3R-MoS2 (space group R3m)
functional: PBE+D3(BJ)
lowest zone-centre optic mode frequency (negative when imaginary): 286.4 cm^-1

TiHfCN (space group P4/mmm), -2% biaxial strain in the (001) plane
functional: PET-MAD-S 1.6 (machine-learned potential)
remark: without LO-TO splitting
highest phonon wavenumber at q = 0 (without LO–TO splitting): 617 cm^-1

hcp Cu (space group P63/mmc), at 4.5 GPa
functional: LDA (VWN)
calculated Eg: 0.00 eV
expt.: Cu (phase not stated) at ambient pressure: band gap 0 eV (a metal, no gap)

ZrCoP (space group F-43m)
functional: GGA-PBEsol
calculated Eg (direct): 1.997 eV

Ba2TiNbTe6 (space group P-3m1)
functional: LDA
remark: doubtful
density of states at the Fermi level: 0.447 states/eV per atom

α-quartz SiO2, +2% biaxial strain in the (0001) plane
functional: GGA-PBE
volume per atom: 13.5 Å³ per atom
expt.: unstrained SiO2 (P3121): volume 12.56 Å³/atom (diffraction)

BaAl2HfO6 (space group P4/mmm), at 20 GPa
functional: GGA-PBEsol
volume per atom: 9.5 Å³ per atom

MoNi2Sn (space group Fm-3m), +1% biaxial strain in the (001) plane
functional: GGA-PBE
total magnetic moment per atom: 0.30 μ_B/atom

Ag4PdNiSn2 (space group Pm), +2% biaxial strain in the (001) plane
functional: GGA-PBEsol
density of states N(E) averaged over approximately EF ± 0.2 eV: 0.448 states/eV per atom
strain energy Es: 4.919 meV per atom
mean in-plane stress σ∥ (positive = tensile): 2.439 GPa

Co2Ni5Al7 (space group P2/m), +2.4% biaxial strain in the (010) plane, other dimensions held
functional: MEAM (force field)
strain energy Es: 14.05 meV per atom
mean in-plane stress σ∥ (positive = tensile): 7.358 GPa

TaNbN2 (space group Amm2)
functional: vdW-DF-cx
remark: doubtful: it includes the strain energy of another functional's geometry
ΔEf: -1.60 eV/atom

Sr2TiNbO6 (space group P4/mmm), -2% biaxial strain in the (001) plane
functional: GGA-PBE
strain along the (001) plane normal: 1.156 %

Hf2Zr2C3N (space group R3m), -0.75% uniaxial strain along [0001]
functional: GGA-PBE
volume per atom: 12.6 Å³ per atom

In3Cu5O4 (space group C2), +2% biaxial strain in the (001) plane
functional: LDA+U
calculated Eg: 0.00 eV

WMo2S6 (space group P3m1), +2% uniaxial strain along [11-20], other dimensions held
functional: PBE+D3(BJ)
average nearest-neighbor distance ⟨dNN⟩: 2.400 Å
shortest W–X distance (X in the first shell): 2.404 Å
largest W–ligand distance in the first coordination shell: 2.418 Å

TaWAs2 (space group Pmm2), -0.5% uniaxial strain along [001]
functional: PET-OMAD-S (machine-learned potential)
volume per atom: 16.4 Å³ per atom

Ag3Cu4Al5 (space group Cmm2)
functional: GGA-PBEsol
theoretical density: 6.645 g/cc
average nearest-neighbor distance ⟨dNN⟩: 2.524 Å
cell parameter a: 4.817 Å
b lattice parameter: 8.390 Å
c: 8.813 Å
average distance from the Ag site to its first coordination shell: 2.658 Å

B4N3P (space group P-6m2)
functional: r²SCAN+rVV10
calculated Eg (direct): 0.334 eV

CdZnW2O8 (space group P2), +1.2% uniaxial strain along [100]
functional: LDA
calculated Eg (direct): 2.902 eV

hexagonal WSi2 (space group P6222), +1.6% biaxial strain in the (0001) plane
functional: GGA-PBE
cell parameter a: 4.689 Å
c: 6.574 Å
theoretical density: 9.552 g/cc
average nearest-neighbor distance ⟨dNN⟩: 2.569 Å
shortest W–X distance (X in the first shell): 2.583 Å
largest W–ligand distance in the first coordination shell: 2.733 Å
expt.: unstrained WSi2 (CrSi2 type (C40), P6222): density 10.12 g/cm³ (X-ray density); unstrained WSi2 (hexagonal, P6222): a = 4.614, c = 6.414 Å

SiSn (space group P3m1)
functional: PW91
elastic constant C33: 117.5 GPa
elastic constant C44: 33.64 GPa
Poisson's ratio (Voigt–Reuss–Hill average): 0.228
Vickers hardness predicted by an empirical model: 5.636 GPa
polycrystalline longitudinal elastic wave velocity vl: 4.960 km s⁻¹
transverse wave speed cT in a polycrystalline solid: 2.944 km s⁻¹

Ce2MnN2Cl2 (space group I4/mmm), +3% uniaxial strain along [001], other dimensions held
functional: GGA-PBEsol
remark: doubtful
total magnetic moment per atom: 0.23 μ_B/atom

rocksalt NbN
functional: PET-OMat-S (machine-learned potential)
Voigt–Reuss–Hill shear modulus: 68.97 GPa
modulus of elasticity (Hill average): 190.6 GPa
elastic constant C11: 547.0 GPa
elastic constant C12: 130.6 GPa
elastic constant C44: 25.81 GPa
Poisson's ratio (Voigt–Reuss–Hill average): 0.382
expt.: shear modulus 165 GPa (Voigt average of elastic constants measured by neutron scattering), Young's modulus 360 GPa (cubic, 298 K), C11 608 GPa (295 K, neutron scattering), C12 134 GPa (295 K, neutron scattering), C44 117 GPa (295 K, neutron scattering), Poisson's ratio 0.26 (sound velocity)

GeSi2O6 (space group C2), -2.4% uniaxial strain along [001], other dimensions held
functional: GGA-PBE
average nearest-neighbor distance ⟨dNN⟩: 1.643 Å

Ti2Ag (space group I4/mmm), -1% biaxial strain in the (001) plane
functional: PET-OMat-S (machine-learned potential)
volume per atom: 17.2 Å³ per atom

HfZrTi2Se8 (space group C222)
functional: GGA-PBEsol
volume per atom: 23.3 Å³ per atom

FeNiB2 (space group Pmn21)
functional: GGA-PBE
remark: doubtful
density of states N(E) averaged over approximately EF ± 0.2 eV: 0.275 states/eV per atom

Cd3MnTe4 (space group Pmm2), +3% biaxial strain in the (001) plane
functional: r²SCAN+rVV10
me*: 0.13 mₑ

MoPt2 (space group Immm), +4.5% shear strain between [001] and [010]
functional: LDA
density of states N(E) averaged over approximately EF ± 0.2 eV: 0.609 states/eV per atom
Fermi-surface average of vF: 5.321 10⁵ m/s

cubic K2SiF6, -1.5% uniaxial strain along [111]
functional: r²SCAN
strain energy Es: 0.326 meV per atom
uniaxial stress (+ tensile, − compressive): -0.490 GPa

Zn2As2O7 (space group C2/m)
functional: HSE06@PBE
calculated Eg: 3.95 eV

B4N3Sb (space group Amm2)
functional: rVV10
density of states N(E) averaged over approximately EF ± 0.4 eV: 0.128 states/eV per atom